First-principles data

orthorhombic CoMnTe₂ (space group Pmma), under biaxial strain of -1% in the (001) plane; GGA-PBEsol; maximum first-shell bond length around tellurium 2.688 Å; strain along the (001) plane normal 0.538 %
tetragonal ordered AuBr₀.₅Cl₀.₅ (space group I4₁md); SevenNet-0+D3(BJ) (machine-learned potential); formation energy -0.2 eV/atom
monoclinic Cs₂Ge₂Cl₃Br₃ (space group Cm), under biaxial strain of +2.4% in the (001) plane; LDA; maximum first-shell bond length around cesium 3.895 Å; strain along the (001) plane normal -0.514 %
tetragonal TiZrPb₂O₆ (space group P4mm), +0.75% [110] uniaxial strain; GGA-PBE; cell parameter a 5.688 Å; cell length c 4.414 Å; ρ 7.551 g/cm³; mean nearest-neighbour (NN) spacing 2.046 Å; shortest Zr–neighbor distance in the first coordination shell 1.970 Å; maximum first-shell bond length around zirconium 2.116 Å
BiSi2NbO8 (space group I-4m2); HSE; calculated lowest direct bandgap 2.112 eV
monoclinic Al₂Ga₃InP₆ (space group Cm), under biaxial strain of +0.8% in the (100) plane; GGA-PBE; effective mass of electrons 0.13 m0
hexagonal AlInSc₂O₆ (space group P6̄m2), cell parameters taken from Sc₂GaAlO₆; mBJ; effective mass of electrons 0.77 m0
2H-CuInO2 (space group P63/mmc); r2SCAN+rVV10 (remark: without LO-TO splitting); top zone-centre optical mode 734 1/cm [experiment: CuInO2 (3-layer polytype, R-3m): highest zone-centre phonon = 678 cm⁻¹ (powder, Raman)]
tetragonal MnSc₂S₄Cl₂ (space group I4/mmm), +1.5% shear deformation between [110] and [001]; GGA-PBE (remark: doubtful: the average over energy may be far from the value at the Fermi level itself, and can even change the other way); electron spin polarization in an energy window around EF 93.76 %
orthorhombic Ga₂CdSe₄ (space group Fmm2); GGA-PBE; cell volume per atom 27 Å³ per atom [experiment: Ga2CdSe4 (I-4): volume = 25.28 Å³/atom (diffraction)]
monoclinic SnRuSr₂O₆ (space group C2/m), under biaxial strain of -1% in the (100) plane; GGA-PBE; maximum first-shell bond length around oxygen 2.095 Å; strain along the (100) plane normal 0.776 %
chalcopyrite MgSiAs2 (space group I-42d); revPBE+D3; calculated band gap 1.3 eV [experiment: band gap = 1.83 eV]
FeB-type NiY; GGA-PBE; maximum first-shell bond length around yttrium 2.982 Å
rhombohedral ordered Hf₀.₂₅Zr₀.₇₅O₂ (space group R3̄m); MACE-MPA-0 (machine-learned potential) (remark: without LO-TO splitting); top zone-centre optical mode 647 1/cm
Na (space group Im-3m); r²SCAN; C44 6.27 GPa; Poisson's ratio νH in the Hill approximation 0.335 [experiment: C44 = 4.2 GPa (bcc), Poisson's ratio = 0.342 (bcc)]
double perovskite TaScBa₂O₆; r²SCAN; effective mass of electrons 0.57 m0
monoclinic ordered In₀.₅Al₀.₅N (space group Cm); GGA-PBEsol; calculated lowest direct bandgap 1.113 eV [experiment: In0.5Al0.5N (alloy, wurtzite, P63mc): optical gap = 2.56 eV (film, sputtered on sapphire, degenerate n-type 10^20-10^21 cm-3, Burstein-Moss shifted)]
rhombohedral Ga₂BiLaO₆ (space group R3); BLYP; bulk modulus B 103 GPa
monoclinic Cu₅In₃O₄ (space group C2), under biaxial strain of +1% in the (001) plane; GGA-PBEsol; cell volume per atom 16 Å³ per atom
triclinic Ti₂CuMnY₄O₁₂ (space group P1̄); GGA-PBE; cell volume per atom 12 Å³ per atom
beta-NaS (space group P63/mmc); PET-MAD-S 1.6 (machine-learned potential); cell volume per atom 22 Å³ per atom [experiment: NaS (R-3m): volume = 26.23 Å³/atom (diffraction)]
trigonal ordered InP₀.₅As₀.₅ (space group P3m1), under biaxial strain of +2% in the (0001) plane; GFN1-xTB (tight binding); lowest zone-center optical phonon frequency (negative if imaginary) 19.51 1/cm
rhombohedral ordered Sn₀.₀₆₂₅Ge₀.₁₈₇₅Si₀.₇₅ (space group R3m); GGA-PBEsol; cell volume per atom 21 Å³ per atom
tetragonal NbCrHfN₃ (space group I4mm); GGA-PBE; cell volume per atom 11 Å³ per atom
cubic SnTl₂Cl₆ (space group Fm3̄m), external pressure of 1 GPa; GGA-PBEsol; cell volume per atom 26 Å³ per atom [experiment: SnTl2Cl6 (Fm-3m) at ambient pressure: volume = 27.53 Å³/atom (diffraction)]
hexagonal ordered Ta₀.₅Nb₀.₅C (space group P6̄), under biaxial strain of -2.4% in the (0001) plane; PET-MAD-S 1.6 (machine-learned potential); elastic strain energy 25.94 meV per atom; ⟨σ∥⟩ (tension positive) -14.57 GPa
gamma-MgH₂ (space group Pbcn), under biaxial strain of -1% in the (001) plane; vdW-DF-cx; calculated band gap 3.6 eV
tetragonal ordered Ga₀.₈₇₅Al₀.₁₂₅Sb (space group P4̄m2); rSCAN; effective mass of electrons 0.04 m0
VNb2CN2 (space group Immm); MACE-MPA-0 (machine-learned potential); lowest zone-center optical phonon frequency (negative if imaginary) 55.52 1/cm
orthorhombic Ti₃ZrSr₄O₁₂ (space group Pmmm); GGA-PBE; effective mass of electrons 0.61 m0
ZrTiSi2 (space group Pmc21); TPSS; density of electronic states g(E) within roughly 0.2 eV on either side of the Fermi level 0.295 states/eV per atom
rhombohedral B₂NP (space group R3m), under biaxial strain of -2% in the (0001) plane; LDA; cell parameter a 2.818 Å; cell length c 14.42 Å; ρ 3.344 g/cm³; mean nearest-neighbour (NN) spacing 1.659 Å; shortest P–neighbor distance in the first coordination shell 1.818 Å; maximum first-shell bond length around phosphorus 1.957 Å